Computed values

According to r2SCAN meta-GGA, NaTaS3 [Cmcm] has a magnetic moment per atom of 0.00 μ_B/atom.
At the the Hubbard-I limit (on PBEsol, with multiplets scaled to measurement) level, HoAg2In [Fm-3m, #225] shows a valency of the f-element ion within the Hubbard-I approximation of 3 and a VB → f electron transfer energy in the Hubbard-I limit of 2.2 eV.
According to r2SCAN+rVV10, SrAl2Se4 [Cccm, #66] has a calculated Eg (direct) of 3.72 eV.
At the r2SCAN meta-GGA level, YbIr4B [P6/mmm] shows a largest local moment of 0.52 μ_B, a saturation magnetic polarisation Js of 0.00 T, a spin polarization ratio at the Fermi energy (absolute value) of 0.0 % and a magnetic energy difference ΔE = E_other − EFM (lowest-energy other order) of -29 meV per magnetic atom.
According to r2SCAN+U, MnF [R-3m] has an energy relative to the most stable decomposition products of 369 meV/atom.
At the r2SCANh level, cobalt(III) fluoride (CoF3) [C2221, #20] shows a largest local moment of 3.11 μ_B, a saturation magnetic polarisation Js of 0.00 T and a magnetic energy difference ΔE = E_other − EFM (lowest-energy other order) of -107 meV per magnetic atom. Experimentally, CoF3 (rhombohedral VF3 type, R-3c) has an ordered moment of 4.4 μB (for Co, neutron diffraction).
According to r2SCAN meta-GGA, ScZnIn [P63mc, #186] has a calculated electronic band gap of 0.00 eV.
At the r2SCAN+U level, chromium(III) arsenite (CrAsO3) [R-3, #148] shows a density ρ of 4.24 g/cm³.
According to DFT (PBE), GdRh2Si2 [I4/mmm, #139] has a mean atomic volume of 16.7 Å³/atom.
According to r2SCAN+rVV10, Cs2NiCl6 [Fm-3m, #225] has a density ρ of 3.52 g/cm³, an energy relative to the most stable decomposition products of 3 meV/atom and an atomization energy per atom of 3.12 eV per atom.
According to r2SCAN meta-GGA, ZrIr4Be [P4/mmm] has a magnetic moment per atom of 0.00 μ_B/atom.
At the DFT (PBE) level, CrFe2B2 [P4/mbm, #127] shows a magnetic moment per atom of 0.77 μ_B/atom.
At the r2SCAN+U level, SrCa4O5 [R-3m, #166] shows a mean atomic volume of 14.4 Å³/atom.
According to r2SCAN+rVV10, LiTaN2 [I41/amd, #141] has a density ρ of 9.00 g/cm³, an energy relative to the most stable decomposition products of -90 meV/atom and an atomization energy per atom of 6.21 eV per atom.
According to r2SCAN meta-GGA, SrYSi4 [I-4m2, #119] has a ΔEf of -0.49 eV per atom.
According to DFT (PBE), BaSrTe2 [P63/mmc, #194] has a ΔEf of -1.75 eV per atom.
At the DFT (PBE) level, FeBe5 [F-43m, #216] shows a largest local moment of 1.35 μ_B, a saturation magnetic polarisation Js of 0.35 T, a spin polarization ratio at the Fermi energy (absolute value) of 68 % and a magnetic energy difference ΔE = E_other − EFM (lowest-energy other order) of 26 meV per magnetic atom.
According to HSE06 hybrid DFT, Ba4In2Ti2O11 [Fmm2, #42] has a calculated Eg (direct) of 3.61 eV and a density ρ of 6.07 g/cm³.
According to PET-OMat, anharmonic (SCPH) (on a structure that the potential relaxed and DFT didn't), MnPaF6 [Fm-3m] (temperature: 300) has a static ω_min in the supercell (SCPH, ML potential, T = 300 K) of 25 1/cm, a static frequency of the softest cell-doubling mode at room temperature (SCPH, machine-learned potential) of 31 1/cm, an anharmonicity measure σ^A at room temperature (SCPH, MLIP) of 0.30, a vibrational free energy at room temperature from SCPH with a machine-learned potential of -12.5 meV/atom and a dynamical stabilization temperature (SCPH, machine-learned potential) of 0.0 K.
According to r2SCAN+rVV10, kalicinite (potassium hydrogen carbonate) has a ΔEf of -1.66 eV per atom. As measured, KHCO3 (P21/c) has a formation enthalpy of -963.2 kJ/mol (298 K).
At the r2SCAN meta-GGA level, Ba2ScPaO6 [P4/mmm, #123] shows a density ρ of 6.79 g/cm³ and an atomization energy per atom of 6.75 eV per atom.
According to DFT (PBEsol), LuHf2TaO8 [Cmc21, #36] has a ΔEf of -3.39 eV per atom.
At the DFT (PBE) level, TiMoC2 [R-3m, #166] shows a density ρ of 6.82 g/cm³, an energy relative to the most stable decomposition products of 41 meV/atom, an atomization energy per atom of 7.27 eV per atom and a DOS at the Fermi level of 0.33 per eV per atom.
According to r2SCAN meta-GGA, K4Cu4Sn5Sb7 [R3m, #160] has a ΔEf of -0.25 eV per atom.